As measured, Tl3TaS4 (I-43m) has a band gap of 2.6 eV. Tl3TaS4 (space group I-43m) (on the r2SCAN+rVV10 structure) was studied in QSGW, where its calculated band gap equals 4.05 eV.

In experiments on Al5Y3O12 (Ia-3d), the band gap is 6.5 eV (garnet, 298 K). YAG (Al5Y3O12) (r2SCAN-optimized structure) was studied in HSE06 with spin-orbit coupling, where its calculated band gap equals 6.24 eV.

K2Si2O5 (space group Cc, No. 9) was studied in r2SCANh, where its calculated band gap equals 5.96 eV.

Within G0W0@PBE, tetragonal AuCsCl3 perovskite (r2SCAN+rVV10 optimized structure) is found to have a calculated band gap of 1.11 eV.

Experimentally, GaAgS2 (I-42d) has a band gap of 2.64 eV (300 K, direct, absorption). chalcopyrite GaAgS2 (space group I-42d, No. 122) was studied in r²SCAN, where its calculated band gap equals 1.55 eV.

In experiments on Ta4CaO11 (P6322), the band gap is 4.5 eV (optical transmission). Within r2SCAN's gap plus its shift to 300 K, by r2SCAN's harmonic phonons, and in part a learned potential's expansion of a structure that it relaxed and DFT didn't, calciotantite (Ta4CaO11) (r2SCAN-optimized structure) is found to have a calculated band gap of 3.39 eV.

MgS (space group F-43m) (on the r2SCAN structure) was studied in HSE, where its calculated band gap equals 4.53 eV.

Within HSE06 with spin-orbit coupling, TlCuSe2 (space group I-42d) (on the r2SCAN structure) is found to have a calculated band gap of 0.00 eV.

Within HSE, perovskite CrSmO3 (remark: 4f levels left out) is found to have a calculated band gap of 4.41 eV.

Experimentally, Bi2ZnB2O7 (phase not stated) has a band gap of 3.03 eV. Within HSE, Bi2ZnB2O7 (space group Pba2) (on the r2SCAN structure) is found to have a calculated band gap of 3.74 eV.

Measurements on CdDyCsSe3 (Cmcm) find a band gap of 2.57 eV (single crystal, (010) face). CdDyCsSe3 (space group Cmcm, No. 63) was studied in LDA (remark: 4f levels left out), where its calculated band gap equals 1.99 eV.

As measured, ZrBaO3 (Pm-3m) has a band gap of 5.3 eV (cubic perovskite). Within r2SCANh, cubic ZrBaO3 (space group Pm-3m, No. 221) is found to have a calculated band gap of 4.58 eV.

Experiment gives NdTe2 (P4/nmm) a band gap of 0.48 eV. Within PBE0, NdTe2 (space group P4/nmm) (remark: 4f levels left out) is found to have a calculated band gap of 0.00 eV.

Experimentally, SrO (Fm-3m) has a band gap of 5.8 eV. rock-salt SrO was studied in PBE0, where its calculated band gap equals 5.53 eV.

Experiment gives BiTeI (P3m1) an optical gap of 0.39 eV (295 K, absorption). BiTeI (space group P3m1, No. 156) was studied in r²SCAN, where its calculated band gap equals 1.56 eV.

Within GGA-PBE, phenacite-type Ge3N4 is found to have a calculated band gap of 1.83 eV.